First-principles data

Q: What does isotropic Eliashberg theory in r²SCAN give for beta-PdBi2?
A: The superconducting temperature by isotropic Eliashberg theory is 4.5 K.
Experimentally, PdBi2 (I4/mmm) has a superconducting temperature of 5.4 K (by resistivity and magnetisation, on a single crystal).

Q: What does isotropic Eliashberg theory in PBEsol give for LaRh3B2 (P6/mmm, #191)?
A: The superconducting temperature by isotropic Eliashberg theory is 4.7 K.
Measurements on LaRh3B2 (P6/mmm) find a superconducting temperature of 2.7 K (CeCo3B2 type).

Task: estimate the isotropic Eliashberg theory in r²SCAN result for ZrN (R-3m, #166) (spin-orbit: if heavy).
Answer: superconducting temperature by isotropic Eliashberg theory 6.7 K
In the lab, ZrN (B1 (NaCl), Fm-3m) shows a superconducting temperature of 9.8 K (maximum reported, may be off-stoichiometric).

Task: estimate the isotropic Eliashberg theory in r²SCAN result for ScNb3N3 (Pm-3m) (spin-orbit: if heavy).
Answer: superconducting temperature by isotropic Eliashberg theory 1.7 K